{"compound": "orthorhombic NiGe", "space_group": "Pnma", "method": "GGA-PBEsol", "D_calc [g/cc]": 8.312, "average nearest-neighbor distance ⟨dNN⟩ [Å]": 2.324, "cell parameter a [Å]": 5.321, "cell length b [Å]": 3.439, "c [Å]": 5.735, "average Ni-site bond length (10 nearest neighbors) [Å]": 2.547, "experimental value": "a = 5.381, b = 3.428, c = 5.811 Å (on the paper's own axes)"}
{"compound": "Cd₂MgGeO₄", "space_group": "P3m1", "method": "GGA-PBE", "D_calc [g/cc]": 5.271, "average nearest-neighbor distance ⟨dNN⟩ [Å]": 2.054, "cell parameter a [Å]": 3.599, "c [Å]": 10.84, "average Ge-site bond length (4 nearest neighbors) [Å]": 2.043}